Calculated properties

Formula  Symmetry  System  Functional  Remark  Result  observed
hafnium zirconium titanium nitride (HfZr2Ti3N6)  C2/m  (100) facet, 14.0 Å thick layer  r²SCAN  -  work function 2.66 eV  -
bcc elemental iron  Im-3m  -  MEAM (force field)  -  volume per atom 11.7 Å^3/atom  volume = 11.64 Å³/atom (10 K, diffraction)
SnO2 (tin(IV) oxide)  P42/nmc  neutral V(O) center, 24-atom supercell, Sn-rich conditions  r²SCAN  -  E_form 0.88 eV  -
orthorhombic germanium(II) selenide  -  two-dimensional (2D) nanosheet, 4 ML  HSE06@PBE  -  calculated direct gap Eg,dir 1.475 eV  GeSe (Pnma): smallest direct gap = 1.52 eV (nanostructure, 4 layers, diffuse reflectance)
As2Se3 (diarsenic triselenide)  P21/c  -  HSE06@PBE  -  calculated direct gap Eg,dir 1.819 eV  As2Se3 (phase not stated): smallest direct gap = 2.0 eV (single crystal, 300 K, optical absorption)
beta-lithium aluminide(110) slab  Fd-3m  15.7 Å thick layer  r2SCAN+D3(BJ)  -  specific surface energy 0.99 J m-2  -
Ag5HgSbO6  P-31c  neutral Sb(Ag) center (3-fold site), 26-atom supercell, referenced to the pure elements  LDA  doubtful: it includes the strain energy of another functional's geometry  E_form -0.67 eV  -
NaZnSb (sodium zinc antimonide)  P4/nmm  Ga(Zn) center, 1 of 8 replaced  r²SCAN  -  cell length a 4.485 Å; cell length c 7.349 Å; mean distance between the dopant and its 4 nearest neighbours 2.776 Å; volume change per atom 1.627 %  -
molybdenum platinum silicide (MoPt2Si3)  Pmc21  neutral V(Pt) center (5-fold site), 24-atom supercell, referenced to the pure elements  PBEsol  -  E_form 2.60 eV  -
chalcopyrite CdGeP2  I-42d  (110) surface, 8.1 Å film  HSE06@PBE  -  calculated band gap 1.51 eV  CdGeP2 (chalcopyrite, I-42d): band gap = 1.72 eV (300 K, direct, undoped)
GeSiC(11-20) slab  P3m1  6.6 Å thick layer  PBEsol  -  mean distance to the closest neighbouring atom 1.958 Å; distance between the top and bottom atomic planes of the slab 6.692 Å; shortest interatomic distance 1.818 Å  -
KO3Cl phase II(11-20) slab  -  14.3 Å thick layer  PBEsol  -  specific surface energy 0.13 J m-2  -
ordered W0.5Mo0.5O3  P4mm  -  PBEsol  -  volume per atom 13.9 Å^3/atom  -
CrPS4 (chromium phosphorus tetrasulfide)  -  two-dimensional (2D) nanosheet  HSE06  -  maximum atom-resolved spin moment 3.022 Bohr magnetons  -
delafossite silver indium oxide  -  -  MACE-MPA-0 (machine-learned potential)  -  bulk modulus B 96 GPa  -
InSb (indium monoantimonide)  -  (110)-oriented film, roughly 11 Å in thickness, outermost Sb sites occupied by P  PBE0@PBE  -  VBM depth below vacuum 5.38 eV  -
3R-gallium monoselenide  -  two-dimensional (2D) nanosheet, thickness 1 layer  HSE06@PBE  -  calculated direct gap Eg,dir 2.937 eV  GaSe (R3m): band gap = 3.0 eV (film, doped, 2 layers, 77 K, Scanning tunnelling spectroscopy)
hafnium tungsten carbide (HfWC)  P3m1  neutral O(i) center, 27-atom supercell, referenced to the pure elements  r²SCAN  -  E_form -2.61 eV  -
indium gallium nitride (InGa2N3)  P3m1  neutral Ga(In) center (site 1 of 2), cell size N_atoms = 36  PBE  -  calculated widest band gap in the vicinity of the Fermi level 0.653 eV; calculated gap between the highest occupied and lowest unoccupied levels 0.653 eV  -
Mo  Im-3m  (001) surface, 9.4 Å film  SevenNet-l3i5 (machine-learned potential)  -  specific surface energy 3.54 J m-2  Mo (Im-3m): mean surface energy = 1.96 J/m² (solid-vapor, at the melting point)
ordered BiSbSe0.5Te2.5  C2/m  -  SevenNet-0+D3(BJ) (machine-learned potential)  -  lowest ω_opt(Γ) (< 0 if imaginary) 30.42 cm⁻¹  -
RbBa2PCl2(11-20) slab  P-6m2  6.7 Å thick layer  PET-OMAD-S (machine-learned potential)  -  specific surface energy 0.43 J m-2  -
ordered Al0.75Ga0.25N  Pm-3m  -  HSE06@PBE  -  calculated widest band gap in the vicinity of the Fermi level 3.177 eV; calculated gap between the highest occupied and lowest unoccupied levels 3.177 eV  Al0.75Ga0.25N (alloy, wurtzite, P63mc): band gap = 5.25 eV (film, 300 K, deep-UV photoluminescence)
In2GaAsSb2(010) slab  Imm2  19.9 Å thick layer  r2SCAN+rVV10  doubtful: it includes the strain energy of another functional's geometry  specific surface energy 0.59 J m-2  -
ordered WSe1.5S0.5  Cm  -  PBE+D3(BJ)  -  cell length a 25.93 Å; lattice parameter b 3.248 Å; cell length c 5.622 Å; crystal density 9.142 g/cm^3; mean distance to the closest neighbouring atom 2.471 Å; β (conventional cell) 102.4 °  -
Sc2GeSb2Se7  P-3m1  I(Se) center (next to 6 Sb), 4.76% I substitution  PBE  -  calculated widest band gap in the vicinity of the Fermi level 0.590 eV; calculated gap between the highest occupied and lowest unoccupied levels 0.000 eV  -
MnFe4B2Si  I4/mcm  -  TPSS  -  net magnetic moment μ 1.06 Bohr magnetons per atom  MnFe4B2Si (alloy, tetragonal Cr5B3 type, I4/mcm): saturation moment per atom = 1.065 μB (5 K, SQUID magnetometry)
beta-manganese(II) pyrovanadate  -  -  PBEsol0  not the ground state  net magnetic moment μ 0.91 Bohr magnetons per atom  -
Pd-Au compound PdAu  R-3m  (11-20) facet, 5.6 Å thick layer  PET-OMAD-S (machine-learned potential)  -  specific surface energy 1.60 J m-2  -
Mo-Fe compound Mo2Fe  Fmmm  -  vdW-DF2  doubtful: it includes the strain energy of another functional's geometry  E_f 0.12 eV per atom  -
CdIn2Se2S2  C2  -  MACE-MPA-0+D3(BJ) (machine-learned potential)  -  E_f -0.62 eV per atom  -
ordered AlAs0.5Sb0.5(11-20) slab  R3m  6.3 Å thick layer  HSE06  -  VBM depth below vacuum 5.49 eV  -